| Compound | Symmetry | System | Functional | Average volume per atom [Å^3/atom] | lab value |
|---|---|---|---|---|---|
| C2H5NO2 | P31 | at 4 GPa | HSE06+D3 | 7 | C2H5NO2 (P31) at ambient pressure: volume = 7.80 Å³/atom (173 K, diffraction) |
| Sc2RuPt | Fm-3m, cubic | - | hybrid DFT (HSE06) | 17 | - |